L11 PtCu in R-3m, No. 166 | MEAM (force field) | atomic volume 13.8 Å³ per atom
ScAl2N3 in P-3m1, S substituting for N (next to 1 Al and 4 Sc), 1 in 18 | SCAN (remark: doubtful: the moment doesn't fit the electron count, so bands are partly filled on this k-mesh) | net spin magnetic moment per cell 0.750 Bohr magnetons | largest local magnetic moment (spin contribution) 0.100 Bohr magnetons
LaYNb2O8 in C2, No. 5 | SevenNet-0 (machine-learned potential) | Hill-averaged shear modulus G_H 37.48 GPa | Young's modulus (Voigt–Reuss–Hill average) 100.8 GPa | maximum phonon frequency at Γ (simulation cell) 767.1 cm-1 | ν_VRH 0.345 | longitudinal wave velocity of the polycrystalline aggregate 5.361 km s⁻¹ | polycrystalline shear wave velocity 2.605 km s⁻¹
CaCd2As2(11-20) surface in P-3m1, No. 164, 6.7 Å film | PBE | calculated bandgap energy 0.19 eV
Be2ZnCdO4 in Pm, neutral Be vacancy (site 1 of 2), 32-atom cell | PBE | net spin magnetic moment per cell 2 Bohr magnetons | largest local magnetic moment (spin contribution) 0.527 Bohr magnetons
ordered Mg0.25Zn0.75O(010) surface in Amm2, No. 38, 7.9 Å film | PW91 (remark: doubtful: it includes the strain energy of another functional's geometry) | γ_surf 2.55 J m⁻²
In2Ga2S2TeSe in P31m, neutral Te-on-In antisite (next to 1 In, 2 Se and 1 Te), 24-atom cell | PBE0 (remark: doubtful) | net spin magnetic moment per cell 0.000 Bohr magnetons | largest local magnetic moment (spin contribution) 0.000 Bohr magnetons
beta1-Cu3Al in Fm-3m, No. 225, Al_Cu (q = 0) (next to 8 Cu), 32-atom cell | r²SCAN+D3(BJ)-ATM | electronic density of states near the Fermi level (within about 0.4 eV) 0.259 states/eV per atom
InSb(010) surface in Pmmn, No. 59, 9.1 Å film | LDA | electronic density of states near the Fermi level (within about 0.2 eV) 0.634 states/eV per atom
zinc-blende ZnS in F-43m, (110) surface, 5.7 Å film | HSE06+D3(BJ) | calculated bandgap energy 3.39 eV [experiment: bulk ZnS (zincblende, F-43m): band gap = 3.66 eV (300 K, direct)]
LaPtIn in P-62m | SCAN | electronic density of states near the Fermi level (within about 0.4 eV) 0.646 states/eV per atom
Ru3Ga in P63/mmc | LDA (VWN) | electronic density of states near the Fermi level (within about 0.2 eV) 1.421 states/eV per atom
ordered In0.5Ga0.5Te in P6_3mc, No. 186, 2D sheet, 2 layers | r²SCAN+D3(BJ) (remark: doubtful) | ionisation energy 5.09 eV
ordered HgTe0.5S0.5 in P-4m2, No. 115 | PET-OMat-S+D3(BJ) (machine-learned potential) | atomic volume 30.4 Å³ per atom
BaSi2 in P6/mmm, No. 191, As_Si, 1 in 24 | PBEsol | cell parameter a 4.162 Å | cell length c 4.953 Å | mean dopant-site bond length (CN = 3) 2.538 Å | per-atom volume change ΔV/V_0 1.795 %
InAl2As2Sb(100) surface in Imm2, No. 44, 4.2 Å film | PBEsol | calculated bandgap energy 1.43 eV
ordered Ga0.4Al0.6P0.4As0.6 in Cm, No. 8 | PET-OMat-S (machine-learned potential) | incompressibility 70 GPa
ordered PbTe0.5Se0.5, 2D sheet | r2SCAN | ionisation energy 4.50 eV
marcasite-type FeP2(010) surface, 14.1 Å film | r2SCAN (remark: doubtful) | γ_surf 1.82 J m⁻²
TiNb2MoN4 in P-6m2, No. 187, Sb_Mo, 1 in 4 | PET-MAD-S 1.6 (machine-learned potential) | energy of substitution 4.93 eV
KBiS2 in R-3m, neutral Bi vacancy, 28-atom cell | PBE | mean radial displacement of the defect's first coordination shell (positive outward) 0.220 Å | maximum atomic displacement in the host lattice 0.253 Å
NbS2Cl2 in C2/m, No. 12, 2D sheet, 2 layers | PBE+D3(BJ) | average nearest-neighbor distance ⟨d_NN⟩ 2.328 Å | thickness d from the bottommost to the topmost atom 10.28 Å | average interlayer spacing 6.220 Å
CoPd2Ni in P4/mmm, No. 123, Cu_Co, 12.5% Cu | PBE | cell parameter a 3.834 Å | cell length c 3.630 Å | mean dopant-site bond length (CN = 12) 2.684 Å | per-atom volume change ΔV/V_0 0.166 %
LuAlO3 in I4/mcm | PBE | average high-frequency dielectric constant 4.321 | polarization-averaged long-wavelength refractive index 2.079 | Δn (n_e − n_o) 0.100 [experiment: LuAlO3 (Pnma): refractive index = 1.94 (single crystal, at 365 nm, Ce-activated)]
TiNbCo4 in F-43m, No. 216, Co_Ti (q = 0), 24-atom cell, from the pure elements | PBEsol (remark: doubtful: it includes the strain energy of another functional's geometry) | E_f 0.86 eV
TiPtSi2, slab model of the (010) surface, about 11 Å thick (on the ordered crystal's own axes), with Al for the outermost Si | PBE | electronic density of states near the Fermi level (within about 0.2 eV) 0.737 states/eV per atom
PbGeSSe in Pmn2_1, No. 31 | PBE | formation energy from the elements -0.39 eV per atom
Al2AsSb in R3m, (11-20) surface, 6.3 Å film | PBE (remark: doubtful: it includes the strain energy of another functional's geometry) | γ_surf 0.61 J m⁻²
ThOS in P4/nmm | r2SCAN | cell parameter a 3.977 Å | cell length c 6.772 Å | ρ_calc 8.685 g/cm^3 | average nearest-neighbor distance ⟨d_NN⟩ 2.595 Å | closest atom–atom distance 2.404 Å [experiment: a = 3.95, c = 6.74 Å, density = 8.78 g/cm³ (tetragonal)]
hexagonal TaSi2(0001) surface, 8.8 Å film | LDA | electronic density of states near the Fermi level (within about 0.2 eV) 0.762 states/eV per atom
ordered GeS0.2Se0.4Te0.4(010) surface in Cm, No. 8, 6.0 Å film | HSEsol (remark: doubtful: the cell's symmetry or starting geometry may have kept it from a lower structure) | electron affinity χ 4.21 eV
HfTa2C3, slab model of the (001) surface, about 10 Å thick ({110} on the underlying cubic axes) | WC | E_vac − E_F 4.35 eV